Simulation summary

Crystal; Space group; Case; Theory; Remark; Result; observed
CoTa2O6 (cobalt(II) tantalate); P42/mnm; (001) surface, 18.0 Å thick; DFT (PBEsol); -; largest atomic spin magnetic moment 2.544 μ_B; -
Cu1 Li1 O1; I4/mmm; Cd substituting for Li, substituted fraction x = 1/12; DFT (PBEsol); -; "calculated largest energy gap near the Fermi level 0.754 eV; calculated highest occupied to lowest unoccupied eigenvalue gap 0.000 eV"; -
Ge3 Si2 Sn1; P2; B substituting for Si (site 1 of 3), substituted fraction x = 1/8; DFT (PBEsol); doubtful; substitutional energy 0.95 eV; -
P2 S1 Si2; Cmc21; neutral missing P atom, calculated in a cell of 30 atoms; DFT (PBEsol); -; "total spin moment per cell 1 μ_B; largest atomic spin magnetic moment 0.170 μ_B"; -
GeSi5; I-4m2; neutral Si-on-Ge antisite, 30-atom cell; DFT (PBEsol); -; "average nearest-neighbor outward relaxation at the defect site -0.039 Å; maximum displacement of a host atom from its unrelaxed position 0.039 Å"; -
Zr (zirconium); Cmcm; -; PET-OMAD-S (machine-learned potential); -; volume 22.5 Å^3/atom; Zr (Im-3m): volume 23.72 Å³/atom (diffraction)
Bi1 O2 Y2; I4/mmm; (100) surface, 7.8 Å thick; DFT-LDA; -; density of states N(E) averaged over approximately EF ± 0.2 eV 0.217 states/eV per atom; -
hexagonal-diamond germanium; P63/mmc; neutral lattice vacancy, referenced to the elemental phases, 36 atoms per supercell, biaxial ε∥ = +1.2% in (0001); MACE-MPA-0 (machine-learned potential); -; defect formation energy 2.09 eV; Ge (Fd-3m): vacancy formation energy 2.01 eV (from quenched-in thermal acceptors, quenching and annealing)
Na3Cl2Br; P-6m2; -; PBEsol+D3; -; θD^el 243.1 K; -
Mg1 O2 Zn1; C2/m; neutral missing O atom (next to 3 Mg and 1 Zn), relative to the pure elements, supercell of 32 atoms; MACE-MPA-0 (machine-learned potential); -; defect formation energy 5.74 eV; -
Au1 In1 Te2; P3m1; -; MACE-MPA-0 (machine-learned potential); -; volume 36.0 Å^3/atom; -
Ir3 O8 W1; Cmmm; P substituting for O (site 1 of 3), substituted fraction x = 1/16; r²SCAN+rVV10; -; density of states N(E) averaged over approximately EF ± 0.4 eV 0.380 states/eV per atom; -
β-gallia; -; (100) surface, 12.1 Å thick; DFT (PBE); -; "mean nearest-neighbour (NN) spacing 1.888 Å; height difference between the highest and lowest nuclei in the film 10.21 Å; minimum atomic pair distance r_min 1.851 Å"; -
NaCl-type tin(II) selenide; -; (110) surface, 10.5 Å thick; DFT (PBEsol); -; surface formation energy 0.45 J m⁻²; -
TiAl (titanium monoaluminide); P-6m2; (11-20) surface, 10.1 Å thick; PET-OMAD-S (machine-learned potential); -; surface formation energy 1.67 J m⁻²; -
Ir1 O5 W1; Amm2; Ta substituting for W, substituted fraction x = 1/4; DFT (PBE); -; density of states N(E) averaged over approximately EF ± 0.4 eV 0.263 states/eV per atom; -